First-principles data

1. NaSn<sub>2</sub>BS<sub>6</sub> [I-42d]: HSE calculated band gap 3.04 eV
2. SrLa<sub>4</sub>As<sub>2</sub>Te [I4/mcm]: GGA-PBE calculated band gap 0.00 eV
3. LiRhRuI<sub>6</sub> [Fdd2]: HSE calculated band gap 1.41 eV
4. ReOs<sub>4</sub>Al<sub>3</sub> [Im-3m]: r²SCAN calculated band gap 0.00 eV
5. Co2I3Cl [C2]: HSE calculated band gap 3.40 eV
6. Rb3CuC4 [R-3m]: DD-r²SCANH with spin-orbit coupling calculated band gap 5.52 eV
7. Cs<sub>2</sub>SiP<sub>2</sub> [Ibam]: HSE calculated band gap 2.04 eV
8. ThCl<sub>2</sub>F<sub>2</sub> [P2/c]: r²SCAN+rVV10 calculated band gap 3.96 eV
9. TlAuBrCl [Ima2]: r²SCAN calculated band gap 1.83 eV
10. CsLi<sub>2</sub>In<sub>2</sub>Sn<sub>2</sub> [R-3m]: r²SCAN calculated band gap 0.00 eV
11. Ti<sub>2</sub>VSi<sub>6</sub> [Fddd]: r²SCAN calculated band gap 0.00 eV
12. Ce<sub>2</sub>Sn<sub>3</sub>As<sub>5</sub> [R-3m]: r²SCAN calculated band gap 0.00 eV
13. Li<sub>2</sub>CdSiSe<sub>2</sub>S<sub>2</sub> [Pmn2<sub>1</sub>]: HSE calculated band gap 3.39 eV
14. CsPbAs [P6<sub>3</sub>mc]: HSE calculated band gap 0.73 eV
15. Mg(BF4)Br [C2/c]: HSE calculated band gap 6.31 eV
16. LiTl<sub>2</sub>VO<sub>4</sub> [Cmc2<sub>1</sub>]: r²SCAN+rVV10 calculated band gap 3.50 eV
17. MnCN2 [Fdd2]: HSE calculated band gap 3.92 eV [experimental value: MnCN2 (R-3m): band gap = 3.4 eV (powder, 295 K, N K-edge X-ray emission and absorption)]
18. LuNiP [F-43m]: HSE calculated band gap 0.86 eV
19. LuYCl<sub>6</sub> [Fm-3m]: r²SCAN0 calculated band gap 6.59 eV
20. Ag3NbSe3S [R3m]: HSE calculated band gap 2.20 eV
21. NbBr<sub>2</sub>Cl<sub>2</sub> [Immm]: HSE calculated band gap 2.02 eV
22. ZnGaTiN<sub>3</sub> [R3m]: r²SCAN calculated band gap 1.33 eV
23. vacancy-ordered double perovskite K<sub>2</sub>TiCl<sub>6</sub>: HSE calculated band gap 3.39 eV
24. Mg<sub>2</sub>OsH<sub>4</sub> [Cmcm]: r²SCANh calculated band gap 2.34 eV